When SrNiF6 (R-3m) (-3% biaxial strain in the (11-20) plane) is calculated with HSE06, the calculated smallest direct gap is 3.776 eV. When RuInCsH$_6$ (P312) is calculated with r²SCAN+D3(BJ)-ATM, the calculated smallest direct gap is 2.487 eV. We ran HSE06+D3 on HOF (P212121) (at 1 GPa) and found that its calculated smallest direct gap is 6.439 eV. When GaBNP (Pmc21) (-1.2% uniaxial strain along [100]) is calculated with HSE06, the calculated smallest direct gap is 1.496 eV. We ran B1WC on Cd2ZnS3 (P3m1) and found that its calculated smallest direct gap is 2.179 eV. When KHS (Cmcm) is calculated with r²SCANh, the calculated smallest direct gap is 4.323 eV. When ZnSrO2 (Pnma) is measured, the band gap is 3.95 eV (nanostructure, optical absorption edge). When ZnSrO$_2$ (Pnma) (under 4 GPa pressure) is calculated with HSE06, the calculated smallest direct gap is 3.998 eV. When SrAg2Se2 (P-3m1) is calculated with evGW0@PBEsol, the calculated smallest direct gap is 1.312 eV. We ran TASK on Ga$_2$InP$_3$ (I$\bar{4}$m2) and found that its calculated smallest direct gap is 2.299 eV. Experimentally, Ga0.75Al0.25N (alloy, P63mc) has a band gap of 3.95 eV (film, 106 nm, 300 K, spectroscopic ellipsometry). When ordered Ga$_{0.75}$Al$_{0.25}$N (P3m1) (+2.4% biaxial strain parallel to (0001), zero out-of-plane strain) is calculated with LDA, the calculated smallest direct gap is 2.224 eV. When Ga0.25Al0.75N (alloy, wurtzite, P63mc) is measured, the band gap is 5.25 eV (film, 300 K, deep-UV photoluminescence). We ran GW (G0W0 from HSE06) on ordered Ga$_{0.25}$Al$_{0.75}$N (R3m) (under 12 GPa pressure) and found that its calculated smallest direct gap is 5.534 eV. We ran mTASK on BaSr2Sb2 (P-3m1) and found that its calculated smallest direct gap is 2.135 eV.